First-principles data

AgLiB2S4 (I-4) by r2SCAN → bulk modulus B_0 86 GPa
3C-IrSrO3 by r2SCAN → bulk modulus B_0 190 GPa [experiment: bulk modulus 187.1 GPa]
anatase (titania) by r2SCAN+rVV10 → bulk modulus B_0 201 GPa [experiment: bulk modulus 179 GPa (anatase, K' refined as 4.5, high-pressure X-ray diffraction)]
IrCa2 (Fm-3m) by r2SCAN+rVV10 → bulk modulus B_0 53 GPa